formula, symmetry, system, method, calculated minimum vertical band gap [eV], expt.
In4Te2SeS, No. 156, "-1.5% (0001) biaxial strain, out-of-plane dimension fixed", HSE06, 0.755, -
In2Al3As5, No. 160, +3% (0001) biaxial strain, HSEsol, 1.341, -
Ga7P6As, No. 8, -, r2SCAN+D3(BJ)-ATM, 1.998, -
cristobalite-type boron phosphate, No. 82, -, HSE06@PBE, 9.793, -
ideal beta-cristobalite germanium dioxide, -, -, GLLB-SC, 5.321, "GeO2 (rutile, P42/mnm): band gap 4.68 eV (10 K, optical absorption)"
cuprous oxide, No. 224, -, optB88-vdW+U, 0.832, band gap 2.2 eV (cuprite)
Al4PAs2Sb, No. 6, +2.4% axial strain along [001] at fixed cross-section, HSE06, 1.350, -
matlockite-type BaFI, P4/nmm, -2.25% uniaxial strain along [110], HSEsol, 5.048, -
YAlBN3, No. 156, -, r²SCAN, 2.341, -
matlockite-type CaFCl, -, +1.2% (100) biaxial strain, PBE0@PBE, 8.210, -
Ge9Si, No. 119, -, LDA, 0.324, -
AlBN2, No. 156, at 4 GPa, mBJ, 6.133, -
SnSi2C3, No. 156, -1% (0001) biaxial strain, PBEsol, 1.722, -
YLuO3, No. 161, -, HSE06, 6.077, -
alpha-silicon nitride, No. 159, +0.5% (0001) biaxial strain, HSE06@PBE, 6.092, "unstrained Si3N4 (P31c): optical gap 5.6 eV (powder, diffuse reflectance edge)"
HfPtSi, No. 216, -, PBE0@PBE, 3.334, -